Calculated properties

foordite Nb<sub>2</sub>SnO<sub>6</sub>, -3% (001) biaxial strain; PBEsol; mean atomic volume: 12.4 Å3/atom; vs measured: unstrained Nb2SnO6 (C2/c): volume 12.87 Å³/atom (diffraction)
orthorhombic RuNbTaN<sub>3</sub> (Amm2, no. 38); PET-OMAD-S (machine-learned potential); mean atomic volume: 10.4 Å3/atom
Ca2Al2Se5 (P-3m1); PET-MAD-S 1.6+D3(BJ) (machine-learned potential); mean atomic volume: 25.6 Å3/atom
rhombohedral CaAs<sub>2</sub>S<sub>4</sub> (R-3m, no. 166); SevenNet-l3i5+D3(BJ) (machine-learned potential); mean atomic volume: 20.5 Å3/atom